[r2SCANh] BaYBSe4 (space group P2_1/m), Cl at the Se position (site 1 of 3), substituted fraction x = 1/16: calculated largest spacing between adjacent energy levels near the Fermi level = 1.278 eV, calculated ε(lowest unoccupied) − ε(highest occupied) = 1.278 eV, net spin magnetization integrated over the cell = 1 μB, highest spin moment of any atom = 0.272 μB
[hybrid DFT (HSE06)] GeSeTe (space group C2), neutral Se vacancy, 36-atom cell: calculated largest spacing between adjacent energy levels near the Fermi level = 1.155 eV, calculated ε(lowest unoccupied) − ε(highest occupied) = 1.155 eV
[hybrid DFT (HSE06)] GaAl3N4 (space group P-1), neutral Al vacancy (site 2 of 3), 32-atom cell (remark: doubtful: the moment doesn't fit the electron count, so bands are partly filled on this k-mesh): calculated largest spacing between adjacent energy levels near the Fermi level = 2.952 eV, calculated ε(lowest unoccupied) − ε(highest occupied) = 0.000 eV, net spin magnetization integrated over the cell = 0.778 μB, highest spin moment of any atom = 0.374 μB; vs experiment: Al0.75Ga0.25N (alloy, wurtzite, P63mc): band gap 5.25 eV (film, 300 K, deep-UV photoluminescence)
[hybrid DFT (HSE06)] skutterudite IrAs3, Sb at the As position, substituted fraction x = 1/24: calculated largest spacing between adjacent energy levels near the Fermi level = 0.751 eV, calculated ε(lowest unoccupied) − ε(highest occupied) = 0.751 eV
[hybrid DFT (HSE06)] ZrS2Br2, neutral Zr monovacancy in a sheet, 30 atoms per supercell: calculated largest spacing between adjacent energy levels near the Fermi level = 2.284 eV, calculated ε(lowest unoccupied) − ε(highest occupied) = 0.258 eV
[hybrid DFT (HSE06)] In2Ga5Sb7 (space group P1), Si substituting for In, 1 in 4 (remark: doubtful: the k-mesh, or the interpolation on it, may be too coarse): calculated largest spacing between adjacent energy levels near the Fermi level = 0.285 eV
[revPBE0] chalcopyrite AgAlS2, Mo at the Al position, substituted fraction x = 1/10: calculated largest spacing between adjacent energy levels near the Fermi level = 2.415 eV, calculated ε(lowest unoccupied) − ε(highest occupied) = 2.415 eV, net spin magnetization integrated over the cell = 1 μB, highest spin moment of any atom = 0.680 μB; vs experiment: undoped AgAlS2 (chalcopyrite, I-42d): band gap 3.13 eV
[hybrid DFT (HSE06)] InAl3PAs3 (space group Pmm2), Pb at the In position, substituted fraction x = 1/4: calculated largest spacing between adjacent energy levels near the Fermi level = 0.955 eV, calculated ε(lowest unoccupied) − ε(highest occupied) = 0.000 eV
[hybrid DFT (HSE06)] SiBiTe3, Sn at the Bi position in a sheet, substituted fraction x = 1/6: calculated largest spacing between adjacent energy levels near the Fermi level = 0.969 eV, net spin magnetization integrated over the cell = 1 μB, highest spin moment of any atom = 0.178 μB
[r2SCAN0] Ba2H3I (space group P-3m1), neutral I monovacancy, 24 atoms per supercell (remark: doubtful: a hybrid seldom loses a moment, so this one has probably kept a false state from its start): calculated largest spacing between adjacent energy levels near the Fermi level = 1.857 eV, calculated ε(lowest unoccupied) − ε(highest occupied) = 0.000 eV, net spin magnetization integrated over the cell = 0.000 μB, highest spin moment of any atom = 0.000 μB
[DFT (PBEsol)] Pd3Zn2O8 (space group C2/m), neutral Zn-on-Pd antisite (site 1 of 2), 26-atom cell (remark: doubtful: the moment doesn't fit the electron count, so bands are partly filled on this k-mesh): calculated largest spacing between adjacent energy levels near the Fermi level = 0.876 eV, calculated ε(lowest unoccupied) − ε(highest occupied) = 0.000 eV
[hybrid DFT (HSE06)] Ge2Si9C (space group Cm): calculated largest spacing between adjacent energy levels near the Fermi level = 0.944 eV, calculated ε(lowest unoccupied) − ε(highest occupied) = 0.944 eV
[hybrid DFT (HSE06)] K2NaIrCl6 (space group I4/m), neutral H interstitial, 30-atom cell (remark: doubtful): calculated largest spacing between adjacent energy levels near the Fermi level = 1.946 eV
[DD-r2SCANH] Mg2Sc3GaO8 (space group Cm): calculated largest spacing between adjacent energy levels near the Fermi level = 6.425 eV, calculated ε(lowest unoccupied) − ε(highest occupied) = 6.425 eV
[B3LYP] wolframite NiWO4, Sc at the W position, substituted fraction x = 1/4 (remark: not the ground state; doubtful): calculated largest spacing between adjacent energy levels near the Fermi level = 1.515 eV, calculated ε(lowest unoccupied) − ε(highest occupied) = 1.515 eV; vs experiment: undoped NiWO4 (monoclinic wolframite, P2/c): band gap 3.0 eV (powder, 300 K, optical absorption)
[hybrid DFT (HSE06)] AgAuGa2Se4 (space group I-4), Sn substituting for Ga (site 2 of 2), 12.5% Sn: calculated largest spacing between adjacent energy levels near the Fermi level = 0.342 eV, calculated ε(lowest unoccupied) − ε(highest occupied) = 0.000 eV